Simulation summary

Within r2SCAN+rVV10 with HSE06 band edges, Fd-3m Si(100) on P21/c Ca3WO6(010), fit 3 is found to have a valence band offset (Si relative to Ca₃WO₆) of 4.07 eV and a conduction band offset (Si relative to Ca₃WO₆) of 0.564 eV.

Within r2SCAN with HSE06 band edges, Si (111) contacted by Ni₃Si is found to have an electron Schottky barrier of 0.601 eV and a hole Schottky barrier of 0.518 eV.

tetragonal double perovskite Sr₂GaSbO₆ was studied in hybrid DFT (HSE06), where its computed Eg^dir equals 3.24 eV.

Within HSE06 with spin–orbit coupling, the In₀.₃₇₅Ga₀.₆₂₅As₀.₃₁₂₅Sb₀.₆₈₇₅/Al₀.₇₅In₀.₂₅As heterojunction, pseudomorphic on In₀.₆₂₅Al₀.₃₇₅As(001) is found to have a conduction band offset (Al0.75In0.25As relative to In0.375Ga0.625As0.3125Sb0.6875) of 0.367 eV, a valence band offset (In0.375Ga0.625As0.3125Sb0.6875 relative to Al0.75In0.25As) of 0.945 eV, a computed band gap Eg of In₀.₃₇₅Ga₀.₆₂₅As₀.₃₁₂₅Sb₀.₆₈₇₅ of 0.371 eV and a computed band gap Eg of Al0.75In0.25As of 1.68 eV.

BAs (110) contacted by TiSi₂ was studied in r2SCAN with HSE06 band edges (remark: this method failed a lab check: a barrier's change between two contacts on one III–V crystal; this method failed a lab check: a barrier's change between two nitrides or other such compounds on Si or Ge), where its electron Schottky barrier equals 1.33 eV and its hole Schottky barrier equals 0.429 eV.

Within r2SCAN+rVV10, rhombohedral CsICl₂ (0001)/hexagonal MoTe₂ (0001), lattice match 2 is found to have a separation work of 0.171 J/m², a closest atomic contact across the interface of 3.69 Å and an interface dipole potential of 0.0358 eV.

hexagonal GaN (112̄0)/SiO₂ (101) (P4₁2₁2), lattice match 2 was studied in r2SCAN+rVV10, where its closest atomic contact across the interface equals 1.76 Å.

cubic Pd (100)/cubic SrPd₂ (100), lattice match 2 was studied in r2SCAN+rVV10, where its separation work equals 3.07 J/m², its closest atomic contact across the interface equals 2.72 Å and its Φ(Pd) − Φ(SrPd₂) equals 1.31 eV.

ThNi₄Al(221) (Cmmm) (spin-restricted) was studied in DFT (r2SCAN), where its E_vac − EF equals 3.85 eV.

Hf₂TaN (R3̄m) was studied in DFT (r2SCAN), where its net spin moment equals 0.00 μB per atom.

Within r2SCAN+rVV10, rhombohedral Ti₅Al₂C₃ (0001)/orthorhombic AlGaN₂ (010) [wurtzite (10-10)] (remark: this method failed a lab check: work of separation) is found to have a separation work of 4.03 J/m².

Within r2SCAN+rVV10, hexagonal Ti₂AlN (101̄0)/tetragonal SnO₂ (100), lattice match 2 is found to have a closest atomic contact across the interface of 1.79 Å and an interface dipole potential of -1.69 eV.

Within DFT (r2SCAN), an amorphous SiO₂/HfO₂ gate stack with 75% Ti–25% Po oxide dipole layer (remark: a learned potential made the glass) is found to have an increase in stack thickness of 2.58 Å and a relative energy per cation (crystalline oxide = 0) of 0.091 eV.

F-43m BAs(110) on F-43m CdS(110) was studied in r2SCAN+rVV10, where its separation work equals 0.850 J/m², its closest atomic contact across the interface equals 1.92 Å and its interface dipole potential equals 0.497 eV.

Within r2SCAN+rVV10, orthorhombic SrCaGe (001)/orthorhombic SrCaSi (001) is found to have a separation work of 1.61 J/m², a closest atomic contact across the interface of 3.06 Å and an interface dipole potential of 0.0119 eV.

Within r2SCAN+rVV10, tetragonal IrO₂ (100)/orthorhombic MoO₃ (100) is found to have a closest atomic contact across the interface of 1.84 Å and an interface dipole potential of -0.822 eV.

monoclinic V₂O₅ (001)/rhombohedral SbI₃ (0001) was studied in r2SCAN+rVV10, where its separation work equals 0.180 J/m², its closest atomic contact across the interface equals 3.11 Å and its interface dipole potential equals 1.19 eV.

In experiments on Nb3In (Pm-3n), the volume is 18.64 Å³/atom (diffraction). Within DFT (r2SCAN), Nb₃In (P4/mmm) is found to have a volume of 18.9 Å3/atom.

P63/mmc Co(10-11) on P42/mnm ZnF2(100) was studied in r2SCAN+rVV10 (remark: this method failed a lab check: work of separation), where its separation work equals 0.844 J/m².

Within DFT (r2SCAN), AuCu3-type LuGa₃ is found to have a density ρ of 8.84 g/cm3, a signed distance to the hull of all other phases (positive above) of -25 meV per atom, an atomization energy per atom of 3.71 eV atom⁻¹ and a density of states at the Fermi level of 0.41 per eV per atom.

Within r2SCAN+rVV10, cubic Cu (100)/orthorhombic MoP₂ (010) is found to have a separation work of 2.26 J/m², a closest atomic contact across the interface of 2.23 Å and a Φ(Cu) − Φ(MoP₂) of -0.312 eV.

Within r2SCAN+rVV10, the ZrSiSe/phosphorene monolayer contact is found to have an unrelaxed interfacial cleavage energy of 0.304 J/m², an interlayer distance of 3.41 Å, a contact work function of 4.90 eV and a change in E_vac after adding the 2D layer of -0.00595 eV.

Hf₃CN (R3m) (partner: Cu(111)) was studied in r2SCAN+rVV10, where its work of adhesion to Cu(111) (r2SCAN+rVV10) equals 4.43 J/m² and its r2SCAN+rVV10 wetting ratio with Cu(111) equals 1.19.

Within DFT (r2SCAN), Ta₆Pt₈Be₁₅ (Fm3̄m) is found to have a volume of 11.9 Å3/atom.

Within r2SCAN+rVV10 with HSE06 band edges, F-43m CuI(110) on I4/mcm SrS2(001), fit 3 is found to have a valence band offset (CuI relative to SrS₂) of 0.788 eV and a conduction band offset (CuI relative to SrS₂) of 0.968 eV.

Within r2SCAN+rVV10, P-6m2 WC(10-11) on Cmmm BiTi8O7(010) is found to have a separation work of 4.14 J/m², a closest atomic contact across the interface of 2.21 Å and a Φ(WC) − Φ(BiTi₈O₇) of 1.05 eV.

a cubic Al (100)/rhombohedral CuGaO₂ (011̄2) stack was studied in r2SCAN+rVV10 with HSE06 band edges (remark: this method failed a lab check: a barrier's change between two metals on one substrate), where its electron Schottky barrier equals 0.608 eV and its hole Schottky barrier equals 1.83 eV.

the TaS₂/phosphorene monolayer contact was studied in r2SCAN+rVV10 with HSE06 band edges (remark: this method failed a lab check: a barrier's change between two contacts, against spectra), where its electron Schottky barrier equals 1.36 eV and its hole Schottky barrier equals 0.160 eV.

Within r2SCAN+rVV10, Cd₂₈O₅S₂₃ (P4̄m2) is found to have a bulk modulus K of 69 GPa.

Experimentally, the interface of ZnS with ZnO has a valence band offset of 1.7 eV (ZnS's edge is the higher, film, 298 K, UPS) and a conduction band offset of 2.15 eV (ZnS's edge is the higher, film, derived from measured valence band offset and bandgap difference, UPS plus bandgaps). P63mc ZnO(11-20) on F-43m ZnS(110), fit 2 was studied in r2SCAN+rVV10 with HSE06 band edges, where its valence band offset (ZnO relative to ZnS) equals -0.885 eV and its conduction band offset (ZnO relative to ZnS) equals -1.77 eV.

bilayer Al2Te5 was studied in r2SCAN+rVV10, where its interlayer normal stiffness equals 35.1 GPa/nm, its shear stiffness Ks equals 14.5 GPa/nm and its vertical gap between the layers' outermost atomic centres equals 2.72 Å.

tetragonal HfO₂ (101)/orthorhombic LaOS (110) was studied in r2SCAN+rVV10, where its separation work equals 0.849 J/m², its closest atomic contact across the interface equals 2.44 Å and its interface dipole potential equals 0.611 eV.